[rVV10] TiSn3SSe7 (space group #156) (remark: without LO-TO splitting): highest optical phonon frequency at Γ = 293 1/cm
[PBEsol] PdNi2AgSn2 (space group #65), +2.4% biaxial strain in (100), no Poisson relaxation (remark: without LO-TO splitting): highest optical phonon frequency at Γ = 216 1/cm
[r²SCAN+D3(BJ)] In2Ga2S3Se (space group #160) (remark: without LO-TO splitting): highest optical phonon frequency at Γ = 325 1/cm
[r²SCAN+D3(BJ)] CaGeO3 perovskite (space group #62), -0.75% biaxial strain parallel to (100) (remark: without LO-TO splitting): highest optical phonon frequency at Γ = 818 1/cm
[MACE-MPA-0 (machine-learned potential)] Y2ZnIn (space group #123), [001] axis strained uniaxially by +2.4% (remark: without LO-TO splitting): highest optical phonon frequency at Γ = 130 1/cm
[PET-OMAD-S (machine-learned potential)] AuGaSiSe4 (space group I-4) (remark: without LO-TO splitting): highest optical phonon frequency at Γ = 404 1/cm
[HSE06] PtGe2 (space group #225) (remark: without LO-TO splitting): highest optical phonon frequency at Γ = 176 1/cm
[PBEsol] MgRh2PtB (space group #123) (remark: without LO-TO splitting): highest optical phonon frequency at Γ = 640 1/cm
[PBEsol] Pb6ZnSe7 (space group #139) (remark: without LO-TO splitting): highest optical phonon frequency at Γ = 207 1/cm
[PET-OMat-S (machine-learned potential)] YNb2Ru3 (space group P4/mmm) (remark: without LO-TO splitting): highest optical phonon frequency at Γ = 226 1/cm
[PET-OMAD-S (machine-learned potential)] PbSe (space group #194) (remark: without LO-TO splitting): highest optical phonon frequency at Γ = 136 1/cm
[PET-OMat-S (machine-learned potential)] NaTbO2 (space group #141), +1% biaxial strain in (001), no Poisson relaxation (remark: without LO-TO splitting): highest optical phonon frequency at Γ = 406 1/cm
[r²SCAN] Mg3BN3 (space group #123), -3% biaxial strain parallel to (001) (remark: without LO-TO splitting): highest optical phonon frequency at Γ = 1801 1/cm
[HSE06] MgAg2SiSe4 (space group #121) (remark: without LO-TO splitting): highest optical phonon frequency at Γ = 421 1/cm
[HSE06] Cu3N (space group #221) (remark: without LO-TO splitting): highest optical phonon frequency at Γ = 662 1/cm; vs observed: Cu3N (cubic anti-ReO3, Pm-3m): highest zone-centre phonon = 629.1 cm⁻¹ (film, FTIR reflectivity and transmissivity)
[PBEsol] ZrNi4Sn (space group #216) (remark: without LO-TO splitting): highest optical phonon frequency at Γ = 356 1/cm
[MEAM (force field)] VPd2 (space group #71) (remark: without LO-TO splitting): highest optical phonon frequency at Γ = 247 1/cm
[PET-OMAD-S (machine-learned potential)] Au5AgAl (space group #123) (remark: without LO-TO splitting): highest optical phonon frequency at Γ = 319 1/cm
[GAM] HgZn3STe3 (space group P3m1) (remark: without LO-TO splitting): highest optical phonon frequency at Γ = 274 1/cm
[HISS] AlIn3P2AsSb (space group #1), [010] axis strained uniaxially by +2% (remark: without LO-TO splitting): highest optical phonon frequency at Γ = 414 1/cm
[PET-OMat-S (machine-learned potential)] Na2ScInCl6 (space group #146) (remark: without LO-TO splitting): highest optical phonon frequency at Γ = 266 1/cm
[PBEsol] tetragonal zircon BiVO4, +0.75% biaxial strain parallel to (001) (remark: without LO-TO splitting): highest optical phonon frequency at Γ = 855 1/cm; vs observed: unstrained BiVO4 (I41/amd): highest zone-centre phonon = 858 cm⁻¹ (Raman)
[PET-MAD-S 1.6 (machine-learned potential)] MgYCuP2 (space group #156) (remark: without LO-TO splitting): highest optical phonon frequency at Γ = 365 1/cm
[PBEsol] SrO (space group #194), B4-type starting model (remark: without LO-TO splitting): highest optical phonon frequency at Γ = 317 1/cm; vs observed: SrO (Fm-3m): highest zone-centre phonon = 224 cm⁻¹
[rVV10] W2Ti2S7Se (space group P3m1), +3% biaxial strain in the (0001) plane, other dimensions held (remark: without LO-TO splitting): highest optical phonon frequency at Γ = 389 1/cm
[PBEsol] TaTiSb (space group P4/nmm) (remark: without LO-TO splitting): highest optical phonon frequency at Γ = 330 1/cm
[HSE06] YFe2Ga2C (space group #123), -1.5% biaxial strain parallel to (001) (remark: without LO-TO splitting): highest optical phonon frequency at Γ = 612 1/cm
[PBEsol] ZrRuRhZn (space group #47) (remark: without LO-TO splitting): highest optical phonon frequency at Γ = 234 1/cm
[HSE06] Ba4SbP (space group P4/mmm) (remark: without LO-TO splitting): highest optical phonon frequency at Γ = 190 1/cm
[r²SCAN] Lu3GaInN5 (space group #44) (remark: without LO-TO splitting): highest optical phonon frequency at Γ = 635 1/cm
[PBEsol] MgPb2SnTe4 (space group P2/m) (remark: without LO-TO splitting): highest optical phonon frequency at Γ = 166 1/cm
[MACE-MPA-0 (machine-learned potential)] Ti4CN3 (space group P2/m) (remark: without LO-TO splitting): highest optical phonon frequency at Γ = 699 1/cm